{"compound": "NaSnAsTe", "space_group": "P3m1", "method": "DFT (r2SCAN)", "volume [Å³/atom]": 30.8}
{"compound": "Li2PbSn2", "space_group": "Cmmm", "system": "compare: mixture", "method": "DFT (PBE)", "V_atom (PBE) [Å³/atom]": 23.32, "formation energy ΔE_f at the Perdew–Burke–Ernzerhof level [eV atom⁻¹]": -0.214}
{"compound": "ThNi5", "space_group": "P6/mmm", "method": "DFT (r2SCAN)", "volume [Å³/atom]": 13.7, "expt.": "volume = 13.96 Å³/atom (diffraction)"}
{"compound": "CaSnN2", "space_group": "R-3m", "method": "r2SCAN+rVV10", "volume [Å³/atom]": 13.0}
{"compound": "LaCoGe2", "space_group": "Cmcm", "method": "DFT (r2SCAN)", "largest atomic magnetic moment [μ_B]": 1.06, "magnetization [T]": 0.00, "magnitude of the spin polarisation P at the Fermi energy [%]": 0.0, "energy of the lowest non-ferromagnetic order relative to the ferromagnetic state [meV per magnetic atom]": -37}
{"compound": "Na3YF6", "space_group": "Pna21", "method": "DFT (r2SCAN)", "E_form [eV atom⁻¹]": -3.52}
{"compound": "PdSc2RuTe2", "space_group": "P-4m2", "method": "hybrid DFT (HSE06)", "computed VBM–CBM gap [eV]": 0.74}
{"compound": "Na2AlBS4", "space_group": "I-4", "method": "r2SCAN+rVV10", "volume [Å³/atom]": 19.2}
{"compound": "LiBaAs", "space_group": "P63/mmc", "method": "r2SCAN+rVV10", "volume [Å³/atom]": 27.0}
{"compound": "alpha-HgI2", "space_group": "P42/nmc", "method": "r2SCAN+rVV10", "computed VBM–CBM gap [eV]": 1.46, "expt.": "band gap = 2.15 eV (298 K)"}
{"compound": "TlBiP2S6", "space_group": "P21", "method": "r2SCAN+rVV10", "magnetic moment per atom [μB/atom]": 0.00}
{"compound": "Li5Ga4", "space_group": "P-3m1", "method": "phonons alone in r2SCAN, at 300 K", "electron mean free path λ at 300 K (r2SCAN) [nm]": 17.1}
{"compound": "NaCrSe2", "space_group": "R-3m", "method": "r2SCAN+rVV10", "volume [Å³/atom]": 20.4, "expt.": "volume = 20.34 Å³/atom (4 K, diffraction)"}
{"compound": "filled skutterudite CeOs4P12", "method": "DFT (PBEsol)", "magnetic moment per atom [μB/atom]": 0.00}
{"compound": "TiPtSi", "space_group": "F-43m", "method": "DFT (r2SCAN)", "volume [Å³/atom]": 16.8}
{"compound": "TlBa2PbO6", "space_group": "Fm-3m", "system": "wavelength: 633, thickness: 200", "method": "DFT (PBEsol)", "lowest plasma energy E_p over electric-field directions [eV]": 2.92, "width of the transparency window above the lowest plasmon [eV]": 0.00, "reflectance (633 nm) [%]": 12, "plasmonic quality factor −ε_1/ε_2 at 633 nm": 0.00, "lightness L*": 36, "CIELAB a*": 8}
{"compound": "CsRuPt3P2", "space_group": "P4/nmm", "method": "DFT (PBEsol)", "E_form [eV atom⁻¹]": -0.49}
{"compound": "Ag2BeCl6", "space_group": "C222", "method": "r2SCAN+rVV10", "crystal density [g/cc]": 3.64, "density of states at the Fermi energy [per eV per atom]": 0.246}
{"compound": "AgAlS2", "space_group": "P3m1", "method": "r2SCAN+rVV10", "volume [Å³/atom]": 18.1, "expt.": "volume = 18.14 Å³/atom (diffraction)"}
{"compound": "cubic Heusler LuPt2In", "method": "a learned potential, harmonic, on a structure that the potential relaxed and DFT didn't", "minimum optical mode frequency at Γ from a machine-learning force field (MLFF, imaginary modes negative) [cm⁻¹]": 68, "highest zone-centre mode wavenumber from an ML force field neglecting LO/TO splitting [cm⁻¹]": 148, "lowest cell-doubling zone-boundary phonon frequency (MLIP, imaginary modes shown as negative) [cm⁻¹]": 23, "frequency of the most unstable phonon mode with a machine-learned interatomic potential (negative, or 0 if all modes are stable) [cm⁻¹]": -21, "highest phonon frequency from a machine-learned interatomic potential [cm⁻¹]": 164}
{"compound": "MgRhH", "space_group": "P4/mmm", "method": "r2SCAN+rVV10", "volume [Å³/atom]": 10.9}
{"compound": "Mn3As2", "space_group": "Pn-3m", "method": "r2SCAN+rVV10", "effective mass of electrons [m0]": 1.05}
{"compound": "Zr3O3N2", "space_group": "Cmcm", "method": "DFT (r2SCAN)", "crystal density [g/cc]": 5.06, "energy above the convex hull of competing phases [meV per atom]": 7, "cohesion energy [eV atom⁻¹]": 7.30}
{"compound": "SrCd2P2", "space_group": "P-3m1", "method": "hybrid DFT (HSE06)", "computed direct band gap [eV]": 1.54, "expt.": "band gap = 1.29 eV (a direct gap, at 298 K, by photoluminescence, on a powder)"}
{"compound": "BaAlBO4", "space_group": "P-6", "system": "temperature: 300", "method": "Boltzmann equation in PET-MAD, on a structure that the potential relaxed and DFT didn't", "relative coherence contribution to the lattice thermal conductivity at 300 K (BTE, machine-learned potential) [%]": 5, "4ph share of the total scattering rate of heat-carrying phonons at 300 K (phonon BTE with an ML potential) [%]": 11, "Λ_50 at 300 K (phonon BTE, MLIP) [nm]": 22.5}
{"compound": "RbNbIF5", "space_group": "P1", "method": "DFT (r2SCAN)", "crystal density [g/cc]": 3.39, "cohesion energy [eV atom⁻¹]": 4.55}
{"compound": "MgNb2Si2", "space_group": "P4/mbm", "method": "DFT (PBEsol)", "E_form [eV atom⁻¹]": -0.49}
{"compound": "KLiZnS2", "space_group": "I-4m2", "method": "DFT (r2SCAN)", "largest principal effective mass of holes [m0]": 2.26, "VB1–VB2 splitting at the VBM [eV]": 0.39, "smallest direct gap between the first and second conduction bands near the band edge [eV]": 1.13, "minimum splitting between the top two valence bands near the VBM [eV]": 0.00, "energy of the lowest opposite-spin conduction state above the conduction band minimum [eV]": 0.00, "absolute VBM offset between spin channels [eV]": 0.00}
{"compound": "ErTl3", "space_group": "Pm-3m", "method": "PBEsol, quasi-harmonic to first order", "average linear thermal expansion coefficient at 300 K (PBEsol) [10⁻⁶/K]": 21.2, "mode-averaged Grüneisen parameter at 300 K calculated with the PBEsol functional": 2.19, "α_V B_T (300 K, PBEsol) [MPa/K]": 3.60}
{"compound": "SrMgTl2", "space_group": "Fm-3m", "method": "PBEsol, at 300 K with vibrations", "finite-temperature volume V at 300 K (DFT-PBEsol, vibrations included) [Å³/atom]": 28.08}
{"compound": "Cs3HTe", "space_group": "Pm-3m", "method": "DFT (r2SCAN)", "magnetic moment per atom [μB/atom]": 0.00}
{"compound": "AgCuI2", "space_group": "P-4m2", "method": "r2SCAN+D4", "magnetic moment per atom [μB/atom]": 0.00}